Calculated properties

Q: What does DFT (PBE) give for ZnSiO3 in Imm2 (-2% uniaxial strain along [010])?
A: The effective mass of electrons is 0.32 m_e.

Q: What does DFT (LDA) give for an ultrathin sheet of INTa?
A: The E$_{vac}$ − E$_{F}$ is 3.81 eV.

Q: What does SevenNet-l3i5 (machine-learned potential) give for CdHgS$_{4}$Zn$_{2}$ in P3m1 (P3m1 configuration, 10% heteroatomic pairs)?
A: The ΔH$_{f}$ is -0.57 eV atom⁻¹.

Task: estimate the DFT (PBE) result for CrNbO$_{4}$ in Cmmm (remark: without LO-TO splitting).
Answer: highest optical phonon frequency at Γ 702 cm^-1

Q: What does BLYP give for L12 AuCu$_{3}$ in Pm-3m ((001)-plane biaxial strain: +0.8%)?
A: The N(E) within ~0.2 eV of E$_{F}$ is 0.293 states/eV per atom, the strain energy is 0.217 meV/atom and the mean in-plane stress σ$_{∥}$ (positive = tensile) is 0.714 GPa.

Task: estimate the DFT (PBE) result for a 2D slab of ReVS₄ (uniaxial ε = +1.5% along the shortest lattice translation).
Answer: electron affinity χ 4.60 eV

Task: estimate the DFT (r2SCAN) result for TaW2Mo2 in C2/m (+0.8% biaxial strain in the (001) plane).
Answer: N(E) within ~0.2 eV of E$_{F}$ 0.411 states/eV per atom, strain energy 2.602 meV/atom and mean in-plane stress σ$_{∥}$ (positive = tensile) 3.318 GPa

Task: estimate the PBE+U result for CdCoGaO$_{4}$ in Pnma.
Answer: lattice parameter along the a axis 9.077 Å, length of lattice vector b 2.952 Å and unit-cell edge length c 10.65 Å

Q: What does AM05 give for FeLaO$_{3}$ in P-3m1?
A: The maximum spin magnetic moment on a single atom is 3.981 Bohr magnetons.
In experiments on FeLaO3 (orthorhombic perovskite, Pnma), the ordered moment is 3.9 μB (for Fe).

Q: What does rigid-ion Morse (force field) give for cubic BaO$_{3}$Zr in Pm-3m (pressure: 8 GPa, input structure: R3m)?
A: The atomic volume is 14.2 Å³/atom.
When BaO3Zr (Pm-3m) at ambient pressure is measured, the volume is 14.73 Å³/atom (diffraction).

Task: estimate the DFT (PBEsol) result for Pb$_{2}$SeTe in R-3m.
Answer: calculated bandgap energy 0.42 eV
When PbSe0.5Te0.5 (alloy, Fm-3m) is measured, the band gap is 0.3 eV (300 K, optical gap).

Q: What does PBE+U give for Gd$_{3}$Ni$_{4}$Si$_{4}$ in Immm?
A: The lattice parameter along the a axis is 4.077 Å, the length of lattice vector b is 6.598 Å and the unit-cell edge length c is 13.44 Å.

Task: estimate the DFT (PBEsol) result for AlIn$_{3}$ in I4/mmm.
Answer: ρ 6.624 g cm⁻³, average nearest-neighbour interatomic distance 3.149 Å, lattice parameter along the a axis 4.736 Å, unit-cell edge length c 8.303 Å and ⟨d⟩ from the In site to its 12 NNs 3.216 Å

Q: What does DFT (PBE) give for Cs$_{2}$MnS$_{2}$ in Ibam (+1% [001] uniaxial strain)?
A: The lattice parameter along the a axis is 7.414 Å, the length of lattice vector b is 13.97 Å, the unit-cell edge length c is 6.591 Å, the ρ is 3.745 g cm⁻³, the average nearest-neighbour interatomic distance is 2.908 Å and the min. S–1NN distance is 2.458 Å.
Experiment gives Cs2MnS2 (Ibam) a = 7.589, b = 13.781, c = 6.414 Å (diffraction, on the paper's own axes).

Q: What does HSE03 give for an ultrathin sheet of SeSn?
A: The calculated bandgap energy is 0.96 eV.

Task: estimate the DFT (LDA) result for hexagonal GaTe in P6$_{3}$/mmc.
Answer: density of states at the Fermi level 0.015 states/eV per atom